Calculated properties

Crystal	Space group	System	Functional	Remark	Result	observed
Mo3Ag	P2/m	neutral silver-on-molybdenum antisite defect (14-fold site), 24-atom cell, Mo-rich growth conditions	DFT-r2SCAN	-	defect formation energy -0.60 eV	-
VSnSe4	P2/m	ultrathin sheet, 1L	PBE+D3(BJ)	-	net moment 0.16 μB per atom	-
Ta5Nb	P2/m	-	DFT-r2SCAN	-	volume 18.1 Å³ per atom	-
V6GaSi	Pm-3	-	DFT-PBE	doubtful	density of states within about 0.4 eV of the Fermi level 1.286 states/eV per atom	-
gamma-tungsten(VI) oxide	-	-	DFT-PBE	-	lattice constant a 7.737 Å; lattice constant b 7.553 Å; lattice constant c 7.858 Å	a = 7.297, b = 7.528, c = 7.68 Å (monoclinic, powder, P21/n setting, XRD Rietveld refinement, on the paper's own axes)
YAl2N3	P-3m1	(10-10) surface, 10.8 Å thick layer	DFT-PBE	-	work function 3.67 eV	-
Ga3Al3As5Sb	P3m1	Si substituting for Ga (next to 1 As and 3 Sb), 16.7% Si	PBE+D3(BJ)	-	calculated gap between filled and empty levels 0.000 eV	-
Ta2VC3	Immm	-	DFT-PBEsol	doubtful: it includes the strain energy of another functional's geometry	energy of formation -0.57 eV per atom	-
LaYO2I2	Imma	ultrathin sheet, 2-layer stack	SevenNet-0+D3(BJ) (machine-learned potential)	-	cleavage energy 0.36 J/m²	-
InAlSeTe	P3m1	antimony substitutional on selenium (next to 3 Al), 12.5% Sb doping	DFT (LDA)	doubtful	net spin moment of the cell 0.001 μB; largest spin moment on one atom 0.000 μB	-
epsilon-FeSi-type nickel monosilicide	-	(001) surface, 6.8 Å thick layer	SevenNet-0 (machine-learned potential)	-	surface energy 0.69 J/m²	-
indium monoselenide	R3m	-	HSE06@PBE	-	calculated band gap 0.89 eV	band gap = 1.35 eV (at an unstated temperature, from exciton peaks in transmission)
Ti2TaNi2Al11	P4mm	neutral titanium-on-nickel antisite defect (next to 12 Al), 32 atoms per supercell	DFT-PBEsol	-	density of states within about 0.4 eV of the Fermi level 0.490 states/eV per atom	-
Bi3SbSeS2Te3	Cm	-	r2SCAN+D3(BJ)	doubtful: it includes the strain energy of another functional's geometry	energy of formation -0.28 eV per atom	-
Ge4S2SeTe	Pm	neutral sulfur monovacancy (site 1 of 2), 32 atoms per supercell	DFT-HSE06	-	calculated widest gap near the Fermi level 0.718 eV; calculated gap between filled and empty levels 0.718 eV	-
CoNi2Al3	P-3m1	-	DFT (LDA)	-	density of states within about 0.4 eV of the Fermi level 0.574 states/eV per atom; energy of mixing from NiAl and CoAl in the Pm-3m structure 23.11 meV/atom	-
CoFe	P21/m	(010) surface, 7.9 Å film	AM05	-	net moment 2.21 μB per atom	-
GeSiO4	P21/c	(001) surface, 9.4 Å film	LAK	-	ionization potential 7.61 eV	-
Hf2ZrS2Se4	Cm	ultrathin sheet, 2-layer stack	HSE06@PBE	-	electron affinity 4.73 eV	-
InGaN2	-	(11-20) film, about 8 Å thick (on the ordered crystal's own axes)	DFT-PBE	-	ionization potential 5.40 eV	-
Cu3Au-type MnPt3	-	(111) surface, 4.4 Å thick layer	PET-OMat-S (machine-learned potential)	-	surface energy 1.57 J/m²	-
IrCo2Ni3Al6	Fmmm	Cu substituting for Ni (8-fold site), 1 in 6	DFT-PBE	doubtful	net spin moment of the cell 1.56 μB; largest spin moment on one atom 0.403 μB	-
K	Im-3m	Rb substituting for K, 1 in 32	MACE-MPA-0 (machine-learned potential)	-	substitution energy 0.01 eV	-
In2GaSe3	Cm	sheet, 1 layer	PBE+D3(BJ)	-	mean distance to the nearest neighbour 2.581 Å; height between the outermost atoms 5.393 Å; lattice constant a 3.935 Å; lattice constant b 20.47 Å	-